| Compound | Symmetry | System | Method | Remark | Result | experimental value |
|---|---|---|---|---|---|---|
| WMoSe3Te | P3m1 | - | rev-vdW-DF2 | - | lattice constant a 3.361 Å; lattice constant c 13.30 Å | - |
| Rb2BrI | P4/mmm | neutral H interstitial, 32-atom cell | DFT (LDA) | - | net spin moment of the cell 1 μB; largest spin moment on one atom 0.589 μB | - |
| Pb₃CdSe₂Te₂ | R3m | - | AM05 | doubtful: it includes the strain energy of another functional's geometry | formation energy -0.4 eV per atom | - |
| Zr₂SnPtSe₈ | - | freestanding sheet | SCAN | - | computed band gap 0.6 eV | - |
| Cd₂NF(112̄0) | R3̄m | film thickness 6.9 Å | DFT-PBEsol | - | work function 4.6 eV | - |
| Pb₄SnS₃Te₂(0 1 0) | I4mm | film thickness 12.5 Å | r2SCAN+rVV10 | - | electron affinity 3.4 eV | - |
| Pd₂Si(101̄0) | P6̄2m | film thickness 16.8 Å | PET-OMAD-S (machine-learned potential) | - | surface energy 1.7 J/m² | - |
| Si₃C | Imm2 | - | DFT-r2SCAN | - | lattice constant a 3.398 Å; lattice constant b 11.55 Å; lattice constant c 6.056 Å; density 2.692 g/cm³; mean distance to the nearest neighbour 1.930 Å; shortest distance between two atoms 1.906 Å | - |
| wurtzite SiGe | - | neutral germanium-on-silicon antisite defect, germanium-rich, 36 atoms/cell | DFT-r2SCAN | - | formation energy 0.0 eV | - |
| orthorhombic GeS | Pnma | freestanding sheet, 3-layer-thick film | DFT (LDA) | - | ionization potential 5.1 eV | GeS (orthorhombic (GeS-type, Pnma)): ionisation energy 5.7 eV (photoemission) |
| PaC₂(0 0 1) | I4/mmm | film thickness 6.1 Å | DFT (LDA) | - | work function 4.4 eV | - |
| Ta₂O₅(0 1 0) | Cmmm | film thickness 12.9 Å | PBE0@PBE | - | computed smallest direct gap 4.510 eV | bulk Ta2O5 (Amm2): band gap 4.0 eV (powder, diffuse reflectance) |
| InAlN₂ | P3m1 | neutral nitrogen-on-aluminum antisite defect, 36-atom cell, μ_i = μ_i(pure element) | DFT-PBEsol | - | formation energy 7.5 eV | - |
| NbMn | - | (010)-oriented film, approx. thickness: 11 Å, orientation: {110} (parent cubic basis) | DFT-PBE | - | density of states within about 0.2 eV of the Fermi level 1.036 states/eV per atom; spin polarisation near the Fermi level 13.35 %; largest spin moment on one atom 1.834 μB | - |
| Au | - | (111) film, about 12 Å thick, with Pd for the outermost Au | DFT-PBEsol | - | mean distance to the nearest neighbour 2.806 Å; height between the outermost atoms 9.162 Å; distance from a replaced site to the nearest atom of the rest of the film 2.784 Å | - |
| Sr2TiSnO6 | I4/m | (100) surface, 11.3 Å film | DFT-PBE | - | ionization potential 6.2 eV | - |